| Formula | Symmetry | Case | observed | Theory | Result |
|---|---|---|---|---|---|
| monoclinic AgCuO2 (001) surface | No. 14 | 12.0 Å film | - | PBEsol+D3 | vacuum work function 5.64 eV |
| La3CoAl3Si2 | - | (10-10)-oriented film, about 12 Å thick (on the ordered crystal's own axes), with Y for the outermost La | - | HSE06 | mean density of states in a window of roughly ±0.2 eV centred on E_F 0.387 states/eV per atom |
| tetragonal Zr2CoNiSb2 | No. 122 | - | - | r2SCAN | heat of formation -0.73 eV per atom |
| orthorhombic Pd5Ag3 (110) surface | No. 69 | 4.5 Å film | - | HSE06 | mean density of states in a window of roughly ±0.2 eV centred on E_F 0.404 states/eV per atom |
| tetragonal Zr2PtNi2 (100) surface | No. 127 | 6.9 Å film | - | r2SCAN | mean density of states in a window of roughly ±0.2 eV centred on E_F 0.711 states/eV per atom |
| α-cristobalite GeO2 | - | - | GeO2 (P42/mnm): volume 9.26 Å³/atom (diffraction) | MACE-MPA-0+D3(BJ) (machine-learned potential) | V/N 14.9 Å³/atom |
| Ba2Sr7 | P-31m | neutral Ba-on-Sr antisite (next to 2 Ba and 10 Sr), 27-atom cell | - | PBEsol | theoretical gap between the highest occupied and lowest unoccupied levels 0.000 eV |
| rhombohedral Pd4In3Al | No. 146 | V_Al^×, 32-atom cell | - | PBEsol | mean density of states in a window of roughly ±0.4 eV centred on E_F 0.384 states/eV per atom |